Calculated properties

Calculations on Pd3Nb2Se8 (Pbam, #55) (+2% biaxial strain parallel to (001)) with PBEsol yield a CBM effective mass of 0.43 m0.
With PBE+U, we obtain for Rb2LiFeF6 (P-3m1, #164) an atomic volume of 16 Å³ per atom. In the lab, Rb2LiFeF6 (R-3m) shows a volume of 14.37 Å³/atom (diffraction).
Calculations on BiRuLa2O6 (R3, #146) with PBE (remark: doubtful: the cell's symmetry or starting geometry may have kept it from a lower structure) yield a DOS near E_F (about ±0.2 eV) of 0.505 states/eV per atom.
Calculations on ScAlN2 (R-3m) (+0.5% biaxial strain in the (10-10) plane) with rev-vdW-DF2 (remark: doubtful) yield a CBM effective mass of 0.37 m0.
Calculations on Pb3Ti2SnO9 (Pm, #6) (ε_[010] = +1.6%, uniaxial) with PBE yield a calculated lowest direct bandgap of 2.044 eV.
With HSE06@PBE, we obtain for SnSiGe2O8 (P-1, #2) a calculated energy gap of 3.8 eV.
With PBEsol, we obtain for Sn2CSi5 (Cmm2, #35) (ε_[100] = -2%, uniaxial) (remark: doubtful) a strain energy per atom of 2.623 meV/atom and a longitudinal stress in uniaxial tension (+) or compression (−) of -1.667 GPa.
Calculations on KNaGa2Te4 (I422) (+2% uniaxial strain along [110]) with PBEsol (remark: without LO-TO splitting) yield a top zone-centre optical mode of 223 cm^-1.
Calculations on W2CrO9 (P4/mmm, #123) with PBEsol yield an atomic volume of 13 Å³ per atom.
With PBE+D3(BJ), we obtain for ordered In0.75Ga0.25Se (P3m1, #156) (ε = +1.5% along [1-100], all other strain components zero) (remark: doubtful: the gap is so narrow that the bands may be inverted) a reciprocal of the direction-averaged inverse hole effective mass of 0.091 m0.
Calculations on PdCo3Ge2Si2 (Pm, #6) with PBE yield a D_calc of 7.567 g/cc, an average nearest-neighbor distance ⟨d_NN⟩ of 2.342 Å, a lattice parameter along the a axis of 5.399 Å, a unit cell dimension b of 3.239 Å, a cell length c of 6.082 Å and a conventional unit cell angle β of 90.42 degrees.
Calculations on Li7NbO6 (R3, #146) (+1% biaxial strain parallel to (0001)) with r²SCAN (remark: doubtful) yield a CBM effective mass of 2.81 m0.
Calculations on La3In (P63/mmc, #194) (-3.6% biaxial strain parallel to (10-10)) with PET-OMat-S (machine-learned potential) yield an atomic volume of 32 Å³ per atom. In the lab, unstrained La3In (Pm-3m) shows a volume of 32.88 Å³/atom (diffraction).
Calculations on bcc elemental silver with CHGNet 0.3.0 (machine-learned potential) yield an elastic constant C11 of 63.71 GPa, an elastic constant C12 of 88.10 GPa and an elastic constant C44 of 29.60 GPa.
With TPSS, we obtain for CdHgSeTe (P3m1, #156) (-1% biaxial strain parallel to (0001)) an atomic volume of 33 Å³ per atom.
With PET-OMat-S (machine-learned potential), we obtain for Cu4CdMgSn2S8 (P-42m, #111) an atomic volume of 21 Å³ per atom.